Computed values

We ran r2SCAN on sodium yttrium sulfide (NaYS₂) (space group R3m, No. 160) and found that its volume is 23 Å³/atom. In experiments on NaYS2 (R-3m), the volume is 22.49 Å³/atom (302 K, diffraction).

When the titanium tin platinum sulfide Ti₂Sn₂PtS₁₀ (space group P3̄m1, No. 164) is calculated with PBEsol (remark: doubtful: the gap is so narrow that the bands may be inverted), the electron effective mass is 0.93 m_e.